- (110)-oriented Ti3Ru2Pt surface (space group P4/mmm), 4.4 Å thick layer: HSE06 hybrid DFT computed energy gap 0.00 eV
- (110)-oriented W2MoGe2Si4 surface (space group I4mm), 6.9 Å thick layer: r2SCAN+SOC computed energy gap 0.00 eV
- (001)-oriented Pt2Cu surface (space group I4/mmm), 16.7 Å thick layer: HSE12 computed energy gap 0.00 eV
- Ca2ZnN2 (space group I4/mmm): GW (G₀W₀@PBE) computed energy gap 1.44 eV [observed: band gap 1.6 eV (crystalline Ca2ZnN2, powder)]
- (100)-oriented ZrNbGa surface (space group P4/nmm), 7.6 Å thick layer: r2SCAN meta-GGA computed energy gap 0.00 eV
- alpha-MoB2: DFT-LDA computed energy gap 0.00 eV [observed: band gap 0 eV (hexagonal, metallic, no gap)]
- NbCo4Ag (space group F-43m): DFT-LDA computed energy gap 0.00 eV
- Au3Sb2, (0001) film, about 8 Å thick, with Cu for the outermost Au: HSE06 hybrid DFT computed energy gap 0.00 eV
- (110)-oriented ZrNbRu2 surface (space group Fm-3m), 6.7 Å thick layer: vdW-DF-C09 computed energy gap 0.00 eV
- VW4Si3 (space group I4/mcm), (101) surface, 10.7 Å film: HISS computed energy gap 0.00 eV
- VPdS2 (space group P-6m2): PBEsol+DMFT computed energy gap 0.00 eV
- ordered Al0.8Ga0.2P0.4As0.6 (space group Cm): HSE06 hybrid DFT computed energy gap 1.99 eV
- (100)-oriented Al3PAs2 surface (space group Cmc2_1), 11.9 Å thick layer: HSE12 computed energy gap 2.62 eV
- Ti2Se (space group C2/m), (100) surface, 13.7 Å film: HSE06 hybrid DFT computed energy gap 0.00 eV
- ordered In2Al0.5Ga2.5As4Bi (space group C2): AK13 computed energy gap 0.16 eV
- (100)-oriented Ti4CO5 surface (space group C2/m), 12.2 Å thick layer: HSE06 hybrid DFT computed energy gap 0.00 eV
- GdZnAsO (space group P4/nmm): PBEsol+SOC computed energy gap 0.51 eV
- Rb2LiAlF6 (space group P-3m1): HSE06 hybrid DFT computed energy gap 9.13 eV
- RbTiSe2 (space group C2/c): PBEsol+DMFT computed energy gap 0.00 eV
- (010)-oriented ordered In0.2Ga0.2Al0.6Sb surface (space group Cm), 8.8 Å thick layer: HSE03 computed energy gap 1.16 eV
- (010)-oriented Ag3SF2 surface (space group Immm), 7.3 Å thick layer: r2SCAN+SOC computed energy gap 0.00 eV
- SrAgBi (space group F-43m): r2SCAN meta-GGA computed energy gap 0.00 eV
- (100)-oriented Au5Cu2 surface (space group C2/c), 12.6 Å thick layer: HSE06 hybrid DFT computed energy gap 0.00 eV
- Ni2SnSb (space group P-6m2), (11-20) surface, 3.9 Å film: PBEsol+DMFT computed energy gap 0.00 eV
- (100)-oriented RbSrCl2Br surface (space group P4/mbm), 3.8 Å thick layer: evGW0@r2SCAN (remark: doubtful) computed energy gap 8.06 eV
- (100)-oriented RhPt2B surface (space group Pmmn), 5.6 Å thick layer: GGA-PBEsol computed energy gap 0.00 eV
- CuAg2O (space group C2/m): r2SCAN+D4 computed energy gap 0.00 eV
- Mg3Zn2CdSe3Te3 (space group Cm): HSE06 hybrid DFT computed energy gap 2.23 eV
- (001)-oriented Ag2SeO4 surface (space group Fddd), 12.5 Å thick layer: r2SCAN+D3(BJ) computed energy gap 1.11 eV
- Au6AgSn8 (space group R-3), (11-20) surface, 8.1 Å film: N12 computed energy gap 0.00 eV
- ordered Hf0.5Zr0.5SnS4 (space group I-4m2): HSE12 computed energy gap 2.22 eV
- Sc2InN (space group Cmcm): HSE06 hybrid DFT computed energy gap 0.00 eV